Task: estimate the SevenNet-l3i5 (machine-learned potential) result for Sn2GeSi (P-4m2) (+2.4% biaxial strain in the (001) plane).
Answer: atomic volume 28.6 Å³ per atom

Q: What does DFT (r2SCAN) give for BPSe4 (I-4)?
A: The CBM effective mass is 0.85 m0.

Task: estimate the DFT (PBEsol) result for tetragonal Ga3P2Sb (#119).
Answer: bulk elastic modulus 71 GPa

Task: estimate the DFT (PBE) result for cubic Li2O (#225) (remark: without LO-TO splitting).
Answer: highest phonon wavenumber at q = 0 (without LO–TO splitting) 521 cm-1
Experimentally, it has a highest zone-centre phonon of 520 cm⁻¹ (antifluorite, powder, Raman spectroscopy).

Q: What does DFT (PBEsol) give for GaAl3N4 (P-4m2) (+3% uniaxial strain along [001])?
A: The average transverse strain is -1.010 %.

Q: What does GW (G0W0@PBE) give for zinc blende CdTe (#216)?
A: The computed E_gap is 1.43 eV.
Measurements on it find a band gap of 1.5 eV (sphalerite, at Γ).

Q: What does DFT (PBEsol) give for rhombohedral ordered Ga0.5Al0.5N (#160) (1.5 GPa)?
A: The hole effective mass m_h* harmonically averaged over directions is 0.513 m0.

Q: What does DFT (r2SCAN) give for hexagonal LaInGe (#194)?
A: The atomic volume is 26.4 Å³ per atom.